Computed values

| Compound | Symmetry | Theory | Remark | Volume [Å³ per atom] | expt. |
|---|---|---|---|---|---|
| Sc4Zn3Al | R-3m | PET-OMAD-S (machine-learned potential) | - | 18.2 | - |
| bcc Hf | - | r²SCAN | - | 22.1 | Hf (P63/mmc): volume 22.35 Å³/atom (diffraction) |
| In4Al3N7 | Imm2 | r²SCAN | - | 13.2 | - |
| Cd2Zn3TeSSe3 | Pm | r²SCAN | - | 25.5 | - |
| Y4PdAg2Ga | R-3m | r²SCAN | - | 22.9 | - |
| BaSrIrO4 | Cmcm | SevenNet-l3i5 (machine-learned potential) | - | 15.1 | - |
| Pd3CuZn | Cmcm | MACE-MPA-0 (machine-learned potential) | - | 14.4 | - |
| Na2SrO2 | P-3m1 | r2SCAN+D3(BJ)-ATM | - | 14.8 | - |
| Mg2V2O7 | C2/m | r2SCAN+D3(BJ) | - | 11.9 | Mg2V2O7 (P-1): volume 12.13 Å³/atom (diffraction) |
| Sn3PbF12 | P4/mmm | r²SCAN | - | 21.5 | - |
| Ruddlesden–Popper K2NiF4 | - | PET-OMat-S (machine-learned potential) | not the ground state | 15.6 | volume 14.99 Å³/atom (diffraction) |
| ordered GaP0.5As0.5 | R-3m | LDA | - | 21.5 | - |
| Ba2HfZrS6 | P4mm | GGA-PBEsol | - | 24.5 | - |
| Fe4Co3PtNi2 | Amm2 | MACE-MPA-0 (machine-learned potential) | - | 11.9 | - |
| Hf3N | P6322 | SevenNet-l3i5 (machine-learned potential) | - | 17.4 | - |
| BaIrSbF | P4/nmm | GGA-PBEsol | - | 21.9 | - |